The Sb_Sn defect (site 2 of 2) in Sn3GeO8 (Cmmm, orthorhombic) (1 in 6) was studied in DFT-PBEsol, where its a equals 6.639 Å, its b-axis length equals 6.677 Å, its cell parameter along the c axis equals 6.319 Å, its average distance from the dopant site to its 6 nearest neighbors equals 2.065 Å and its change in average atomic volume equals 1.613 %.

Hf substituting for Zr in monoclinic ZrO2 (P21/c) (1 in 8) was studied in DFT-PBEsol, where its a equals 5.124 Å, its b-axis length equals 5.208 Å, its cell parameter along the c axis equals 5.290 Å, its average distance from the dopant site to its 7 nearest neighbors equals 2.136 Å and its change in average atomic volume equals -0.394 %.

The In_Sn defect (site 1 of 4) in Sn4Ge2SeTe5 (P3m1, trigonal) (1 in 12) was studied in DFT-PBE, where its a equals 4.362 Å, its cell parameter along the c axis equals 22.12 Å, its average distance from the dopant site to its 6 nearest neighbors equals 3.202 Å and its change in average atomic volume equals -0.823 %.

TiSiC2 (P6_3mc, hexagonal) was studied in DFT-PBEsol, where its a equals 3.221 Å, its cell parameter along the c axis equals 10.29 Å, its calculated density equals 3.591 g cm⁻³, its nearest-neighbor distance averaged over all atoms equals 1.914 Å and its separation of the closest pair of atoms equals 1.877 Å.

Zr3TiSi4 (Pm, monoclinic) was studied in DFT-r2SCAN, where its a equals 5.249 Å, its b-axis length equals 3.752 Å and its cell parameter along the c axis equals 6.903 Å.

Sr2GaSbO6 (P4/mbm, tetragonal) was studied in DFT-PBEsol, where its a equals 5.493 Å and its cell parameter along the c axis equals 8.140 Å.

Measurements on SbI3 (R-3) find a = 7.485, c = 20.93 Å (trigonal (red), AsI3 type, 298 K, X-ray powder diffraction). Within r2SCAN+D3(BJ), trigonal antimony(III) iodide is found to have an a of 7.446 Å and a cell parameter along the c axis of 20.82 Å.

The Fe_Cu defect in AgCuAl6 (P4/mmm, tetragonal) (1 in 4) was studied in DFT (LDA), where its a equals 5.556 Å, its cell parameter along the c axis equals 3.902 Å, its average distance from the dopant site to its 12 nearest neighbors equals 2.689 Å and its change in average atomic volume equals -1.197 %.

lutetium orthoniobate (P2_1, monoclinic) was studied in DFT-PBE, where its a equals 5.195 Å, its b-axis length equals 5.191 Å, its cell parameter along the c axis equals 5.398 Å, its calculated density equals 7.666 g cm⁻³, its nearest-neighbor distance averaged over all atoms equals 2.020 Å and its lattice angle β of the conventional cell equals 98.95 degrees.

The Sb_Sn defect (next to 4 Sn) in SnGe (P3m1, trigonal) (1 in 12) was studied in DFT-PBEsol, where its a equals 4.333 Å, its cell parameter along the c axis equals 10.67 Å, its average distance from the dopant site to its 4 nearest neighbors equals 2.822 Å and its change in average atomic volume equals 0.783 %.

The Pt_Ir defect in A15 Ti3Ir (1 in 8) was studied in DFT-PBE, where its a equals 5.020 Å, its average distance from the dopant site to its 12 nearest neighbors equals 2.823 Å and its change in average atomic volume equals 0.224 %.

In experiments on Rb2PtS2 (Immm), a = 3.64, b = 7.33, c = 9.87 Å (diffraction, on the paper's own axes). Rb2PtS2 (Immm, orthorhombic) was studied in DFT-PBE, where its a equals 3.686 Å, its b-axis length equals 7.372 Å and its cell parameter along the c axis equals 10.02 Å.